Calculated properties

| crystal | symmetry | system | experiment | method | result |
|---|---|---|---|---|---|
| Zr2OsCu | P4/mmm, tetragonal | - | - | DFT-PBE | density of states within about 0.2 eV of the Fermi level 0.806 states/eV per atom; mean Fermi velocity 3.231 10⁵ m/s |
| zinc-blende InAs | F-43m | -3% biaxial strain in the (001) plane | unstrained InAs (F-43m): volume 27.79 Å³/atom (diffraction) | GFN1-xTB (tight binding) | volume 27.6 Å³/atom |